Calculated properties

Na2TaNbO6 (P4/mmm) was studied in DFT (r2SCAN), where its formation energy equals -2.79 eV per atom.
A free-standing 2D crystal of GeSe (biaxial in-plane strain ε = -3%) was studied in DFT-PBE (remark: doubtful: the k-points may have missed a band edge, or a crossing of bands), where its calculated band gap equals 0.74 eV.
KSnP (P63mc) was studied in DFT-PBEsol (remark: doubtful), where its electron effective mass equals 0.31 electron masses.
TaNb3V2N6 (P3m1) was studied in LDA (VWN), where its density of states within about 0.4 eV of the Fermi level equals 0.184 states/eV per atom.
Within PET-OMat-S (machine-learned potential), MgIrSb2 (R3m) is found to have a lowest optical phonon at the zone centre (negative if imaginary) of 10.48 cm⁻¹.
Within PET-MAD-S 1.6+D3(BJ) (machine-learned potential), Sb2Te3 (R-3m) (biaxial ε∥ = +1%, (0001) plane) is found to have an energy relative to the unstrained cell of 1.170 meV/atom and a mean in-plane stress, positive in tension of 0.560 GPa.
Mg2Zn3O5 (R3m) (biaxial ε∥ = +1.6%, (0001) plane) was studied in DFT-PBEsol, where its energy relative to the unstrained cell equals 4.066 meV/atom and its mean in-plane stress, positive in tension equals 3.948 GPa.
InAlN2 (P3m1) was studied in DFT-PBEsol, where its hole mass (harmonic mean over directions) equals 0.428 m_e.
In6As5N (P31m) (biaxial ε∥ = +2.4%, (0001) plane) was studied in DFT (r2SCAN), where its energy relative to the unstrained cell equals 11.49 meV/atom and its mean in-plane stress, positive in tension equals 2.989 GPa.
Within DFT-PBEsol, MnSbO3 (R3m) (biaxial ε∥ = -1%, (0001) plane) is found to have a lattice constant a of 5.489 Å, a lattice constant c of 7.095 Å, a density of 6.046 g/cm³, a mean distance to the nearest neighbour of 1.962 Å, a shortest distance from Sb to its first shell of neighbours of 2.077 Å and a longest distance from Sb to its first shell of neighbours of 2.077 Å.
Within MACE-MPA-0+D3(BJ) (machine-learned potential), PtS2 (P-3m1) (-1% uniaxial strain along [11-20]) (remark: doubtful: it relaxed to a cell whose proportions differ from the given one's by over 8%) is found to have a lowest optical phonon at the zone centre (negative if imaginary) of 277.3 cm⁻¹.
InGaAlAs3 (P3m1) was studied in GFN1-xTB (tight binding), where its volume equals 23.8 Å³ per atom.
A free-standing 2D crystal of Bi2Te2Se was studied in MACE-MPA-0 (machine-learned potential) (remark: without LO-TO splitting), where its highest zone-center phonon equals 185 cm⁻¹.
A sheet of GeS (+1.5% biaxial strain in its plane) was studied in DFT-PBE, where its lowest optical phonon at the zone centre (negative if imaginary) equals 88.98 cm⁻¹.
CrSn2 (Fddd) was studied in DFT (r2SCAN) (remark: not the ground state), where its magnetic moment equals 1.04 μB per atom.
Mg3N2O8 (P21/c) (+1% [001] uniaxial strain) was studied in PBE0@PBE, where its calculated band gap equals 7.90 eV.
Within DFT-PBE, Co5Ga2P (Pbam) is found to have a lattice constant a of 5.004 Å, a lattice constant b of 9.539 Å and a lattice constant c of 3.781 Å.
Al4Se3S (P3m1) was studied in DFT (LDA), where its formation energy equals -0.81 eV per atom.
IrNiGe2 (Pmn21) (+1% biaxial strain in the (001) plane) was studied in DFT-PBE, where its longest distance from Ir to its first shell of neighbours equals 3.026 Å and its strain normal to the (001) plane equals -1.129 %.
In experiments on unstrained TiO2 (rutile, P42/mnm), the smallest direct gap is 3.2 eV. Within DFT (LDA), rutile (TiO2) (biaxial ε∥ = +1.5%, (001) plane) is found to have a calculated smallest direct gap of 1.909 eV.
A free-standing 2D crystal of ZrSn2S6 was studied in DFT (LDA), where its electron affinity equals 5.98 eV.
Within DFT-PBEsol, Al5As4Sb (I-4m2) (+0.5% biaxial strain in the (001) plane) is found to have a volume of 24.2 Å³ per atom.
As measured, unstrained SiC (F-43m) has a volume of 10.35 Å³/atom (diffraction). Within GFN1-xTB (tight binding), zinc-blende SiC (biaxial ε∥ = +3%, (111) plane) is found to have a volume of 11.8 Å³ per atom.
In experiments on unstrained BPO4 (I-4), the volume is 10.38 Å³/atom (diffraction). cristobalite-like BPO4 (+1% [100] uniaxial strain) was studied in PBE+D3(BJ), where its volume equals 10.2 Å³ per atom.
Within DFT-PBEsol, PtNiTe2 (R3m) (biaxial ε∥ = +0.8%, (0001) plane) is found to have a density of states within about 0.2 eV of the Fermi level of 0.510 states/eV per atom, a mean Fermi velocity of 6.867 10⁵ m/s, an energy relative to the unstrained cell of 1.316 meV/atom and a mean in-plane stress, positive in tension of 1.224 GPa.
Within GFN1-xTB (tight binding), W4S5Se3 (Pm) (biaxial ε∥ = +1%, (001) plane) (remark: doubtful: it relaxed to a cell whose proportions differ from the given one's by over 8%) is found to have a hole mass (harmonic mean over directions) of 0.658 m_e, an energy relative to the unstrained cell of 2.418 meV/atom and a mean in-plane stress, positive in tension of 2.147 GPa.
Measurements on ZnO (phase not stated) at ambient pressure find a band gap of 3.37 eV (bulk literature value). ZnO (P42/mnm) (under 6 GPa pressure) was studied in DFT (r2SCAN), where its calculated band gap equals 1.28 eV.
Within DFT-PBEsol, AuIn (Cm) is found to have a lattice constant a of 11.84 Å, a lattice constant b of 3.362 Å, a lattice constant c of 7.106 Å, a density of 12.49 g/cm³, a mean distance to the nearest neighbour of 2.811 Å and a β of the conventional cell of 118.4 °.
A free-standing 2D crystal of NbW2S6 (-1.2% uniaxial strain along the shortest lattice vector) was studied in DFT (LDA), where its lattice constant a equals 3.148 Å, its lattice constant b equals 16.62 Å, its mean distance to the nearest neighbour equals 2.387 Å, its height between the outermost atoms equals 3.121 Å, its shortest distance from Nb to its first shell of neighbours equals 2.412 Å and its longest distance from Nb to its first shell of neighbours equals 2.450 Å.
SiO2 (C2) (-2% [010] uniaxial strain) was studied in optB88-vdW (remark: doubtful), where its hole mass (harmonic mean over directions) equals 4.763 m_e.
Within DFT (LDA), ReSnS2Se2 (P3m1) is found to have a magnetic moment of 0.13 μB per atom.
SnZrN2 (Ima2) was studied in DFT-PBEsol, where its electron effective mass equals 0.43 electron masses.